Calculated properties

[r²SCAN] RhAl3S6 in R-3, #148, -0.8% strain applied along the [0001] axis: volume per atom = 17.4 Å³ per atom
[r2SCAN-L] HfGe in Cmcm, #63: volume per atom = 18.2 Å³ per atom
[MACE-MPA-0 (machine-learned potential)] NaMg4Sb3 in P4/mmm, #123, at 2 GPa: volume per atom = 28.1 Å³ per atom
[r²SCAN] SrInZn2Ga in Imm2: volume per atom = 21.9 Å³ per atom
[PET-OMat-S (machine-learned potential)] AgNi5 in Cmmm, #65: volume per atom = 11.9 Å³ per atom
[r2SCANh] Hg2Zn3Se4Te in R3m, #160, at 8 GPa: volume per atom = 23.6 Å³ per atom
[MACE-MPA-0 (machine-learned potential)] LaYSbTe in R3m, #160: volume per atom = 32.1 Å³ per atom
[HSE] TaNbMo2P4 in Pmm2, #25: volume per atom = 14.8 Å³ per atom
[HSE] MgRhCuGa in Pmmm (remark: doubtful: it relaxed to a cell whose proportions differ from the given one's by over 8%): volume per atom = 14.0 Å³ per atom
[HSE] Ba2MnZn2As2O2 in I4/mmm, #139, (001) biaxial strain, ε = +0.5%: volume per atom = 19.7 Å³ per atom
[r2SCAN+D3(BJ)-ATM] BaBi2O4 in C2/m, #12, (100) biaxial strain, ε = +1.2%: volume per atom = 19.7 Å³ per atom
[MACE-MPA-0 (machine-learned potential)] In2GeTe4 in C2/m, #12: volume per atom = 30.9 Å³ per atom
[LDA] MgAl2SeS3 in Cm, #8: volume per atom = 21.6 Å³ per atom
[LDA] β-HfNBr: volume per atom = 17.6 Å³ per atom [experiment: HfNBr (Pmmn): volume = 21.12 Å³/atom (diffraction)]
[rVV10] VZnSe2 in P-4m2: volume per atom = 23.0 Å³ per atom
[BEEF-vdW] Ti2Nb in I4/mmm, #139: volume per atom = 17.4 Å³ per atom